Mg₂Cd₃S₃Te₂ (space group R3m) was studied in HSE, where its computed min. direct gap equals 1.020 eV.
ReSTe (space group P1̄) was studied in HSEsol, where its computed min. direct gap equals 1.436 eV.
A (0001) slab of trigonal Na₃InCl₆ (space group P3̄1c) (18.5 Å thin film) was studied in HSE12s, where its computed min. direct gap equals 5.315 eV.
Within HSE, ordered CdS₀.₇₅Te₀.₂₅ (space group R3m) is found to have a computed min. direct gap of 0.667 eV.
Within GGA-PBEsol, CuHfNS (space group R3̄m) is found to have a computed min. direct gap of 1.603 eV.
Within HSEsol, a (010) film of BeZnS₂ (approx. thickness: 7 Å, orientation: {110} (parent cubic basis), substitution: Se for outermost S) is found to have a computed min. direct gap of 4.092 eV.
Within r²SCAN, a (010) slab of MgCuInTe₃ (space group Cm) (4.4 Å thin film) is found to have a computed min. direct gap of 1.598 eV.
In experiments on bulk AgSbS2 (miargyrite, monoclinic, Cc), the band gap is 1.72 eV (powder, diffuse reflectance spectroscopy). A (100) slab of AgSbS₂ (space group Pnma) (6.2 Å thin film) was studied in HISS, where its computed min. direct gap equals 1.249 eV.
A (010) slab of Rb₂Se₅ (space group C2/m) (21.2 Å thin film) was studied in HSE12, where its computed min. direct gap equals 1.850 eV.
A sheet of Sb₂S₂Te (space group R3̄m) (thickness 1 layer) was studied in LDA (VWN), where its computed min. direct gap equals 1.171 eV.
A (100) slab of HfZrSn₂S₈ (space group I4̄m2) (8.3 Å thin film) was studied in HSE, where its computed min. direct gap equals 1.481 eV.
A (100) slab of AgGa₂AsSe₂ (space group I4̄m2) (4.0 Å thin film) was studied in HSE, where its computed min. direct gap equals 0.953 eV.
A (100) slab of ScSeS (space group P1̄) (7.4 Å thin film) was studied in HSE12, where its computed min. direct gap equals 1.752 eV.
A (010) slab of Pb₃SeTe₂ (space group Pmmn) (9.5 Å thin film) was studied in HSE12, where its computed min. direct gap equals 1.495 eV.
A (010) slab of CaTi₂WO₈ (space group C2/m) (9.6 Å thin film) was studied in HSE, where its computed min. direct gap equals 3.459 eV.
Within HSE, a (101̄1) slab of MgCu₂Se₂ (space group R3̄m) (10.0 Å thin film) is found to have a computed min. direct gap of 1.572 eV.
Within HSE, a (001) slab of Pb₂CdTe₃ (space group Immm) (13.2 Å thin film) is found to have a computed min. direct gap of 1.119 eV.
Within HSE06+D3, HfSe₃ (space group P2₁/m) is found to have a computed min. direct gap of 1.375 eV.
A (001) slab of pyrite-type FeTe₂ (9.3 Å thin film) was studied in r2SCAN+rVV10, where its computed min. direct gap equals 0.616 eV.
In₂Sb₄Se₄Te₅ (space group Cm) was studied in r2SCAN+D3(BJ), where its computed min. direct gap equals 0.456 eV.
Within HSE, the (010) surface of Ga5P3Sb2 (space group Imm2) (10.1 Å film) is found to have a computed min. direct gap of 1.461 eV.
Within HSE, the (010) surface of PbCdSn2Te4 (space group C2/m) (8.8 Å film) is found to have a computed min. direct gap of 0.903 eV.
As measured, bulk In2S3 (β, tetragonal, spinel type, I41/amd) has a smallest direct gap of 2.03 eV. The (10-10) surface of In2S3 (space group R-3c) (7.6 Å film) was studied in HSE, where its computed min. direct gap equals 2.518 eV.
Measurements on bulk SiBiTe3 (R-3) find a band gap of 0.25 eV (infrared absorption edge). A sheet of SiBiTe3 (space group R-3) (1 layer) was studied in rVV10, where its computed min. direct gap equals 1.542 eV.
Within HSE, a (112̄0) slab of KYO₂ (space group P6₃/mmc) (3.4 Å thin film) is found to have a computed min. direct gap of 3.696 eV.
In experiments on bulk La2Se3 (I-43d), the band gap is 2.3 eV. Within HSE, the (100) surface of La2Se3 (space group P21/m) (8.2 Å film) is found to have a computed min. direct gap of 2.251 eV.
Within r2SCAN+SOC, Pb₅SSe₂Te₂ (space group I4mm) is found to have a computed min. direct gap of 0.262 eV.
A (112̄0) slab of Sc₂PBi (space group P6₃/mmc) (3.8 Å thin film) was studied in HSE, where its computed min. direct gap equals 1.412 eV.
ScSbSe₃ (space group R3m) was studied in rev-vdW-DF2, where its computed min. direct gap equals 0.866 eV.
A (112̄0) slab of BeCd₄SSe₄ (space group R3m) (6.2 Å thin film) was studied in HSE, where its computed min. direct gap equals 2.536 eV.
The (010) surface of CsCl2 (space group C2/m) (11.8 Å film) was studied in HSE03, where its computed min. direct gap equals 2.454 eV.
The (001) surface of Ag4SiO4 (space group P42/n) (7.0 Å film) was studied in GGA-PBEsol, where its computed min. direct gap equals 0.407 eV.